Y4ScSb5(100) surface [I4/m], thickness t = 4.8 Å; HSE06; theoretical band gap: 0.64 eV
laurionite-type HPbOI; HSE06; theoretical band gap: 3.70 eV
Pd4Ag5(001) surface [I4/mmm], thickness t = 6.0 Å; r2SCAN+D3(BJ); theoretical band gap: 0.00 eV
SmRh2Ge2 [I4/mmm]; HSE06; theoretical band gap: 0.00 eV
MgY2Ag, (110) film, about 10 Å thick, with Au for the outermost Ag; PBEsol; theoretical band gap: 0.00 eV
tristrontium diarsenide(010) surface [Immm], thickness t = 6.0 Å; r²SCAN; theoretical band gap: 0.66 eV
C14 MgIr2(10-10) surface, thickness t = 13.4 Å; HISS; theoretical band gap: 0.00 eV
Ga4Al2AsSb5 [C2]; HSE06; theoretical band gap: 1.14 eV
KTaN2(110) surface [I-42d], thickness t = 4.1 Å; r2SCAN+rVV10; theoretical band gap: 1.16 eV [experiment: bulk KTaN2 (Pbca): band gap 2.5 eV (powder, diffuse reflectance)]
Ba2InO4(001) surface [I4/mmm], thickness t = 13.2 Å; r²SCAN; theoretical band gap: 0.00 eV
Bi3SbS2Te4 [Pm], sheet, 1 layer; HISS; theoretical band gap: 1.19 eV
TiIr2 [Cmmm]; HSE06; theoretical band gap: 0.00 eV
Zr3Zn4In2(010) surface [C2/m], thickness t = 8.8 Å; vdW-DF-C09; theoretical band gap: 0.00 eV
Cs2PdTe2 [C2/m]; BLYP; theoretical band gap: 0.67 eV
CePd2Si2, (100)-oriented slab, thickness ≈ 8 Å, La substituted for the outermost Ce; r²SCAN; theoretical band gap: 0.00 eV
Zr8NO2(10-10) surface [P-3m1], thickness t = 17.5 Å; HSE03; theoretical band gap: 0.00 eV